Calculated properties

periclase (magnesia) by DFT (PBEsol) -> lattice constant a 4.210 Å, crystal density 3.588 g/cm^3, nearest-neighbor distance averaged over all atoms 2.105 Å, average distance from Mg to its 6 nearest neighbors 2.105 Å [experiment: a = 4.2 Å (periclase, fully sintered), density = 3.6 g/cm³ (periclase, cubic)]
TaPd2 in Immm by DFT (PBEsol) -> volume per atom 15.3 Å^3/atom [experiment: volume = 15.36 Å³/atom (diffraction)]
ZnO in F-43m by DFT (PBE) -> volume per atom 12.4 Å^3/atom [experiment: ZnO (P63mc): volume = 11.90 Å³/atom (298 K, diffraction)]
GaGeHSr in P3m1 by DFT (PBEsol) -> bulk modulus 52 GPa
antiperovskite Ca3NSn by DFT (PBEsol) -> volume per atom 22.7 Å^3/atom
LaYO3 in R-3c by HSE06@PBE -> calculated bandgap energy 5.98 eV
WC-type niobium mononitride in P-6m2 by DFT (PBEsol) -> volume per atom 10.7 Å^3/atom [experiment: volume = 10.44 Å³/atom (diffraction)]
AuIn2 in Fm-3m, at 4 GPa by r2SCAN meta-GGA -> density of electronic states g(E) within roughly 0.2 eV on either side of the Fermi level 0.304 states/eV per atom, average Fermi velocity 12.58 10⁵ m/s, orientationally averaged unscreened plasma frequency 7.784 eV, directionally averaged resistivity–mean free path product 11.08 10⁻¹⁶ Ω m²